DFT results

GFN1-xTB (tight binding) gives Ga4AlBAs6 [P3m1] (-1% isotropic strain within the (11-20) plane) a volume of 21.5 Å³ per atom.
PET-OMat-S (machine-learned potential) gives B2 MnV a volume of 11.9 Å³ per atom. In the lab, it shows a volume of 12.19 Å³/atom (diffraction).
PET-OMat-S (machine-learned potential) predicts that Ag2TlFeS4 [I-4] has a volume of 23.6 Å³ per atom.
PET-OMAD-S (machine-learned potential) gives TiRh2Al5 [Cm] a volume of 14.7 Å³ per atom.
HSE12 predicts that Zn8Ge [I4/mmm] has a volume of 15.7 Å³ per atom.
DFT-r2SCAN gives La6ZnCuAl6Si4 [P-62m] a volume of 22.3 Å³ per atom.
DFT-r2SCAN gives CoPtAgAl3 [I4/mmm] a volume of 14.2 Å³ per atom.
PET-OMat-S (machine-learned potential) predicts that Ti3Mo5 [P4/mmm] (+2.4% isotropic strain within the (110) plane) has a volume of 16.1 Å³ per atom.
DFT-r2SCAN gives Nb5Te4 [I4/m] (-1% isotropic strain within the (001) plane) a volume of 22.0 Å³ per atom. Measurements on unstrained Nb5Te4 (I4/m) find a volume of 21.63 Å³/atom (diffraction).
DFT-PBEsol gives CdHg3S2Te2 [R3m] (+2% strain applied along the [1-100] axis) a volume of 30.0 Å³ per atom.
DFT-HSE06 gives BaGe [P-1] a volume of 31.3 Å³ per atom. In experiments on BaGe (Cmcm), the volume is 32.45 Å³/atom (diffraction).
DFT-PBEsol gives divanadium carbide [I4/mcm] a volume of 9.6 Å³ per atom. When V2C (Pbcn) is measured, the volume is 10.99 Å³/atom (diffraction).
DFT-r2SCAN predicts that Ni2AgSn [F-43m] has a volume of 14.6 Å³ per atom.
DFT-PBEsol predicts that Mn3CoPtNi7 [Pmm2] has a volume of 11.2 Å³ per atom.
PET-OMat-S (machine-learned potential) predicts that K2PdCu2Cl8 [C2/m] has a volume of 26.2 Å³ per atom.
HSEsol predicts that Ti4CoIr8Al3 [P4/mmm] (at 8 GPa) has a volume of 13.4 Å³ per atom.